Simulation summary

Zr3TiO8 (space group I-42m) / DFT-PBEsol / V/N 10.9 Å³/atom
In4Al5As9 (space group I-4m2) / DFT-r2SCAN / r2SCAN-calculated ε_inf 9.65
Zn2PI (space group I-42d) / DFT-r2SCAN / total magnetic moment per atom 0.00 μ_B/atom
Al2AsSCl (space group Pmm2) / DFT-HSE06 / calculated direct gap Eg^dir 1.75 eV / calculated band gap including spin-orbit coupling 1.61 eV
Cd3I5 (space group C2/m) / DFT-HSE06 / calculated direct gap Eg^dir 2.60 eV
CaCoGe (space group P4/nmm) / DFT-r2SCAN / density ρ 4.98 g/cc / energy above the convex hull of competing phases 73 meV atom⁻¹ / atomisation energy per atom 3.99 eV per atom / electronic density of states at the Fermi level N(EF) 0.46 per eV per atom
Cs2LiWAsSe3 (space group Cc) / DFT-r2SCAN / ΔEf -0.94 eV per atom
Pt3GaSi5 (space group Imm2) / DFT-r2SCAN / V/N 16.1 Å³/atom
Co12Zn3InN3 (space group Amm2) / DFT-r2SCAN / V/N 10.8 Å³/atom
Ge3Si (space group P3m1) / DFT-r2SCAN / total magnetic moment per atom 0.00 μ_B/atom
Li4Mg24Zn8Hf3O40 (space group P1) / DFT-r2SCAN / V/N 9.8 Å³/atom
rock salt strontium selenide(1 0 0) surface (space group Fm-3m) / r2SCAN+rVV10 / valence band maximum below the vacuum level 4.76 eV
GdV3O6 (space group Pnma) / DFT-r2SCAN / calculated bandgap energy 0.59 eV
Pt2GeSb (space group Pmmn) / DFT-r2SCAN / V/N 19.0 Å³/atom
ScAl3N4 (space group I-42m) / DFT-r2SCAN / K0 191 GPa
CaBi2O4 (space group C2/c) / DFT-r2SCAN / V/N 17.7 Å³/atom
monazite-type bismuth(III) phosphate (space group P21/c) / DFT-HSE06 / calculated direct gap Eg^dir 5.42 eV / calculated band gap including spin-orbit coupling 4.62 eV; vs experiment: optical gap 3.8 eV (from a Tauc plot for an indirect gap, at an unstated temperature, by diffuse reflectance, on a powder)
LiMg2GaTe4 (space group I-4) / derived from HSE06, and from the study of doping limits (r2SCAN+rVV10, against HSE06's band edges) / energy difference between the n-type and p-type doping limits 0.85 eV
LaNi3Ge3 (space group C2/m), (113) surface, no spin / DFT-r2SCAN / work function φ 4.02 eV
CsPrTe2 (space group R-3m) / DFT-HSE06 (remark: 4f levels left out) / calculated bandgap energy 1.91 eV
InSnO2 (space group R-3m) / DFT-r2SCAN / total magnetic moment per atom 0.00 μ_B/atom
HgSb2O6 (space group P-31m) / r2SCAN+D4 / ΔEf -1.33 eV per atom
KSr2GdSn12O16 (space group P3) / DFT-HSE06 / calculated bandgap energy 2.35 eV
Sc2NiGe6 (space group Cmmm), compare: mixture / DFT (LDA) / volume V calculated within the local density approximation (LDA) 16.36 Å³/atom / LDA formation energy -0.544 eV per atom